Simulation summary

1. KBiO$_{2}$ (space group C2/c, No. 15): hybrid DFT (HSE06) calculated E$_{gap}$ 2.62 eV
2. PtThSe (space group P4/nmm): PBEsol with the coupling to phonons Sommerfeld coefficient 3.79 mJ/(mol K²)
3. Ba4Sb5Br2 (space group I4/mmm): optB86b-vdW volume 34.8 Å3/atom
4. CuNbCl$_{6}$ (space group P3, No. 143): hybrid DFT (HSE06) calculated E$_{gap}$ 1.82 eV
5. AcTeBr (space group P4/nmm): r²SCAN+rVV10 volume 33.0 Å3/atom
6. Na$_{2}$WO$_{4}$ (space group C2/c, No. 15): HSE06, on the structure from r²SCAN, of the electrons alone, at long wavelengths n$_{HSE06}$ 1.763, HSE06 birefringence 0.111; vs experiment: Na2WO4 (Fd-3m): refractive index 1.679 (powder, at 589 nm, grain immersion)
7. TlInPb$_{2}$ (space group R$\bar{3}$m, No. 166): DFT (r2SCAN) ΔH$_{f}$ -0.01 eV atom⁻¹
8. CrO$_{2}$F$_{2}$ (space group P$\bar{4}$2$_{1}$m, No. 113): r²SCAN+rVV10 net spin moment 0.00 Bohr magnetons per atom
9. Sr$_{2}$ZnO$_{2}$Br$_{2}$ (space group I4/mmm, No. 139): DD-r²SCANH with spin-orbit coupling calculated E$_{gap}$ 4.51 eV
10. ordered Hg$_{0.5}$Cd$_{0.5}$I$_{2}$ (space group P$\bar{4}$m2, No. 115): rev-vdW-DF2 ΔH$_{f}$ -0.40 eV atom⁻¹
11. Na$_{3}$Sc$_{7}$S$_{12}$ (space group C2/m, No. 12), temperature: 300, bands: hse06, carriers: holes, doping: 19: phonons at Γ and the response to a field (r²SCAN) ε$_{s}$ (AMSET input) 16.5, effective polar-mode energy E$_{po}$ 44 meV
12. Zr$_{2}$SeS$_{2}$ (space group C2/m, No. 12): DFT (r2SCAN) net spin moment 0.00 Bohr magnetons per atom